bismite (bismuth trioxide) by DD-RSH-CAM with spin-orbit coupling → calculated band gap 3.47 eV [experiment: band gap = 2.85 eV (α, monoclinic)]
AgLi2PS4 (Pmn2_1) by HSE06 → calculated band gap 3.66 eV
strontium metaniobate (Pnma) by r2SCANh → calculated band gap 4.29 eV [experiment: SrNb2O6 (P21/c): band gap = 4.18 eV (powder, UV-vis diffuse reflectance absorption edge)]
selenium(IV) oxide (P4_2/mbc) by DD-r2SCANH with spin-orbit coupling → calculated band gap 6.15 eV
MgCuAs (Pnma) by r2SCAN → calculated band gap 0.26 eV
IrNi2 (Immm) by r2SCAN → calculated band gap 0.00 eV
6H hexagonal perovskite Ta2SrBa3O9 by HSE06 → calculated band gap 5.81 eV
Zn3Ti3N (Fd-3m) by r2SCAN → calculated band gap 0.00 eV
InZn3CuS5 (P1) by DD-r2SCANH with spin-orbit coupling → calculated band gap 2.46 eV
Li2MgSi (P-43m) by HSE06 → calculated band gap 0.49 eV
Tl2Ca3I8 (C2/m) by HSE06 → calculated band gap 4.28 eV
AgCuIn2Se4 (I-4) by HSE06 → calculated band gap 0.82 eV [experiment: AgCuIn2Se4 (alloy, I-42d): band gap = 1.14 eV (film, optical absorption)]
ZnSnB2O6 (R-3) by HSE06 → calculated band gap 5.17 eV
BePd6Sb2 (P-62m) by r2SCAN → calculated band gap 0.00 eV
calcium dioxide (I4/mmm) by evGW0 → calculated band gap 6.89 eV
GaSr3N3 (P6_3/m) by HSE06 → calculated band gap 1.45 eV
V2Tb2O7 (Fd-3m) by HSE06 (remark: 4f levels left out) → calculated band gap 2.00 eV
Mo4Ta3Ti2 (I4/mmm) by r2SCAN → calculated band gap 0.00 eV
CdZnS2 (P-4m2) by r2SCAN+rVV10 → calculated band gap 1.91 eV
wurtzite lithium chloride by HSE06 → calculated band gap 7.33 eV [experiment: LiCl (NaCl structure, Fm-3m): band gap = 9.5 eV (approximate value)]
GaSc3C (Pm-3m) by r2SCAN+rVV10 → calculated band gap 0.00 eV
SnIn2ZnO6 (R3) by TASK → calculated band gap 2.81 eV
AlNa3As2 (Ibam) by an optimally tuned hybrid with spin-orbit coupling → calculated band gap 2.10 eV
germanium(IV) selenide (Ibam) by HSE06 → calculated band gap 1.79 eV [experiment: GeSe2 (amorphous): optical gap = 2.24 eV (298 K, approximate)]
Zn2GeSiAs4 (I-4) by G0W0 with spin-orbit coupling → calculated band gap 1.43 eV
magnesium zirconium trioxide (R3c) by G0W0 with spin-orbit coupling → calculated band gap 7.19 eV
MoRa5N5 (C2/m) by HSE06 → calculated band gap 0.42 eV
InZnAgSe3 (Cc) by TASK → calculated band gap 1.31 eV
OsSb4 (C2/m) by HSE06 → calculated band gap 0.39 eV
WTi4C4N (R-3m) by r2SCAN → calculated band gap 0.00 eV
hafnium oxysulfide (P2_13) by HSE06 → calculated band gap 4.01 eV
Ti2CuSi2 (C2/m) by r2SCAN → calculated band gap 0.00 eV